DFT results

r²SCAN gives mercury [No. 221] an average volume per atom of 27.2 A^3/atom. Experiment gives Hg (P21/c) a volume of 45.13 Å³/atom (diffraction).
r2SCAN+rVV10 gives CuAgS<sub>2</sub> [No. 122] an average volume per atom of 19.4 A^3/atom.
r²SCAN gives iron(II) sulfide [No. 155] an average volume per atom of 15.1 A^3/atom. In the lab, FeS (P-62c) shows a volume of 15.10 Å³/atom (diffraction).
LDA predicts that zirconium monochloride [No. 166] has an average volume per atom of 21.3 A^3/atom. In experiments on it, the volume is 22.37 Å³/atom (diffraction).
r²SCAN gives IrLi<sub>6</sub>RbO<sub>6</sub> [No. 166] an average volume per atom of 10.0 A^3/atom.
r2SCAN+U predicts that Fe<sub>8</sub>B<sub>12</sub>O<sub>29</sub> [No. 215] has an average volume per atom of 8.7 A^3/atom.
r²SCAN predicts that ReK<sub>2</sub>Cl<sub>4</sub>F<sub>2</sub> [No. 139] has an average volume per atom of 23.8 A^3/atom.
HSE06 predicts that zinc germanium phosphide [No. 26] has an average volume per atom of 20.1 A^3/atom. In experiments on ZnGeP2 (I-42d), the volume is 20.05 Å³/atom (diffraction).
r2SCAN+rVV10 predicts that HgSrTe<sub>2</sub> [No. 166] has an average volume per atom of 32.7 A^3/atom.
r²SCAN gives SnRu<sub>3</sub>Nb<sub>2</sub>Ge [No. 160] an average volume per atom of 16.7 A^3/atom.
r2SCAN+rVV10 predicts that Mn<sub>2</sub>NaSbTe [No. 109] has an average volume per atom of 26.8 A^3/atom.
r2SCAN+rVV10 gives SnPbSeS [No. 31] an average volume per atom of 26.6 A^3/atom.
r²SCAN gives SrGe<sub>2</sub>N<sub>2</sub> [No. 164] an average volume per atom of 16.8 A^3/atom.
r²SCAN gives Au<sub>2</sub>Eu<sub>3</sub> [No. 148] an average volume per atom of 29.7 A^3/atom.
r2SCAN+rVV10 predicts that CsNaPtSb2 [Cmcm] has an average volume per atom of 31.2 A^3/atom.
GGA-PBE gives Ni<sub>3</sub>Gd [No. 166] an average volume per atom of 14.7 A^3/atom. In experiments on it, the volume is 14.70 Å³/atom (diffraction).
r²SCAN predicts that MoV<sub>2</sub>Si<sub>6</sub> [No. 21] has an average volume per atom of 12.8 A^3/atom.
r2SCAN+rVV10 predicts that N<sub>2</sub>H<sub>8</sub>Br<sub>4</sub> [No. 64] has an average volume per atom of 16.6 A^3/atom.
r²SCAN predicts that TlPF<sub>6</sub>Kr<sub>2</sub> [No. 225] has an average volume per atom of 19.7 A^3/atom.
r2SCAN+U predicts that Mn<sub>2</sub>NaO<sub>4</sub> [No. 59] has an average volume per atom of 11.9 A^3/atom.
r2SCAN+rVV10 predicts that AgPN<sub>2</sub> [No. 119] has an average volume per atom of 11.6 A^3/atom.
r2SCAN+U predicts that Mn7O6F2 [P2/m] has an average volume per atom of 13.5 A^3/atom.
HSE06 predicts that Li2Sr2W3O12 [R32] has an average volume per atom of 19.5 A^3/atom.
r²SCAN gives NiTi<sub>3</sub>Si<sub>8</sub> [No. 123] an average volume per atom of 15.4 A^3/atom.
r²SCAN predicts that PdErB<sub>4</sub> [No. 74] has an average volume per atom of 10.9 A^3/atom.
r²SCAN gives KMnO4 [Pnma] an average volume per atom of 15.6 A^3/atom. In the lab, KMnO4 (Pnma) shows a volume of 16.20 Å³/atom (diffraction).
r²SCAN gives OsYSr<sub>2</sub>O<sub>6</sub> [No. 14] an average volume per atom of 13.8 A^3/atom.
r²SCAN gives PtMnY [No. 129] an average volume per atom of 20.2 A^3/atom.
r2SCAN+rVV10 predicts that NaSbBr<sub>6</sub> [No. 146] has an average volume per atom of 31.5 A^3/atom.
r²SCAN gives GdK<sub>2</sub>O<sub>3</sub> [No. 10] an average volume per atom of 17.4 A^3/atom.
r²SCAN gives Sn<sub>2</sub>ZnCo<sub>3</sub> [No. 191] an average volume per atom of 16.5 A^3/atom.
r²SCAN predicts that NpAlB4 [Pbam] has an average volume per atom of 10.3 A^3/atom.